1. monoclinic P₂Te₃ (C2/m): r²SCAN+D3(BJ) volume per atom 26 A^3/atom
2. rhombohedral AgBaBr₆CaNa (R3): PBEsol volume per atom 32 A^3/atom
3. orthorhombic CaCu₂ (Imma): SG4 volume per atom 18 A^3/atom
4. tetragonal InLiO₄Zn₂ (I4̄2m): AM05 volume per atom 12 A^3/atom
5. tetragonal LiO (P4₂/mnm), at 10 gigapascals: PBEsol volume per atom 8 A^3/atom [experimental value: LiO (P63/mmc) at ambient pressure: volume 8.47 Å³/atom (diffraction)]
6. tetragonal Ag₂CuMg (I4/mmm), +2.4% (110) biaxial strain: PET-OMAD-S (machine-learned potential) volume per atom 16 A^3/atom
7. monoclinic ordered Sc₀.₂₅In₀.₂₅Al₀.₅N (C2/m): MACE-MPA-0 (machine-learned potential) volume per atom 10 A^3/atom
8. Cs2HgF5 (P4/mmm): LDA volume per atom 20 A^3/atom
9. orthorhombic MoSe₃ (Imma): r2SCAN volume per atom 23 A^3/atom
10. LiNbO3-type O₃TiZn: PET-MAD-S 1.6 (machine-learned potential) volume per atom 10 A^3/atom
11. trigonal AgCuPd (P3m1): SevenNet-l3i5 (machine-learned potential) volume per atom 15 A^3/atom
12. hexagonal B₈InTa₃ (P6/mmm): BLYP volume per atom 11 A^3/atom
13. tetragonal AgAu₅Pt₂ (I4/mmm), uniaxially strained by -2% along [110]: EAM (force field) volume per atom 16 A^3/atom
14. BaSrLaCa3 (I4/mmm): HSE06 volume per atom 48 A^3/atom
15. tetragonal AlMg₄Pd (I422): BEEF-vdW volume per atom 20 A^3/atom
16. Ni3Sb (I4/mmm): PBEsol volume per atom 12 A^3/atom [experimental value: Ni3Sb (Pmmn): volume 13.02 Å³/atom (diffraction)]